| formula | space group | method | result | expt. |
|---|---|---|---|---|
| Zn3P2 | Ia-3 | PBE | lattice constant a 11.46 Å; density 4.554 g/cm³; mean distance to the nearest neighbour 2.380 Å; shortest distance from Zn to its first shell of neighbours 2.369 Å; longest distance from Zn to its first shell of neighbours 2.707 Å | Zn3P2 (tetragonal D5_9 type, P42/nmc): density = 4.55 g/cm³ |
| TiN | P63/mmc | PBEsol | volume 10 Å³/atom | TiN (Fm-3m): volume = 9.51 Å³/atom (diffraction) |